Simulation summary

PBEsol predicts that In₅N₂P₂As in I4̄m2 has a formation energy per atom of 0.02 eV atom⁻¹. PBE predicts that Mg6ZnO7 in R-3m (-0.5% biaxial strain in the (11-20) plane) has a conduction-band effective mass of 0.43 m₀. r2SCAN+rVV10 predicts that ordered MoS₀.₂₅Se₁.₇₅ in Pm (remark: doubtful: it includes the strain energy of another functional's geometry) has a formation energy per atom of -0.78 eV atom⁻¹. PBEsol gives Sr₂ZrSnO₆ in P4/mmm a volume per atom of 13.8 Å^3/atom. LDA predicts that cubic sodium tantalate in Pm3̄m has a length of lattice vector a of 3.915 Å, a mass density of 6.973 g/cm^3 and an average nearest-neighbor distance ⟨d_NN⟩ of 2.120 Å. When it is measured, a = 3.89 Å (E2_1 (perovskite type)). When NaTaO3 (Pnma) is measured, the density is 7.127 g/cm³ (single crystal). PBE+D3(BJ) predicts that boehmite (HAlO₂) in Cmc2₁ (-0.8% biaxial strain in the (010) plane) has a volume per atom of 7.9 Å^3/atom. When unstrained HAlO2 (Cmc21) is measured, the volume is 8.16 Å³/atom (diffraction). LDA gives a two-dimensional structure of zirconium disulfide (+2% biaxial strain in its plane) an E_vac − E_CBM of 5.48 eV. MACE-MPA-0 (machine-learned potential) gives RuCo₃PtSi₁₀ in Imm2 a min. optical phonon freq. at Γ (imag. as negative) of 50.50 1/cm. PBE+D3 gives ordered In₀.₅Ga₀.₅S in P6̄m2 a hole conductivity effective mass (directional harmonic mean) of 0.328 m₀, an arithmetic mean of the Voigt and Reuss shear moduli of 19.66 GPa, a Hill Young's modulus E_H of 48.88 GPa, an elastic tensor component C11 of 89.82 GPa and an elastic tensor component C12 of 26.97 GPa. PBEsol predicts that Au₂CuSn₃ in P3̄m1 (+1% uniaxial strain along [1-100]) has an electronic density of states near the Fermi level (within about 0.4 eV) of 0.345 states/eV per atom, an E(ε) − E(0) of 0.410 meV atom⁻¹ and a uniaxial stress (tension positive) of 0.679 GPa. MACE-MPA-0 (machine-learned potential) predicts that ordered Cd₀.₂₅Zn₀.₇₅Se₀.₇₅Te₀.₂₅ in Cm (-3.6% uniaxial strain along [010]) has a volume per atom of 26.4 Å^3/atom. LDA predicts that AgGaOS in R3m has a length of lattice vector a of 3.225 Å, a lattice constant c of 18.16 Å, a mass density of 6.873 g/cm^3 and an average nearest-neighbor distance ⟨d_NN⟩ of 2.278 Å.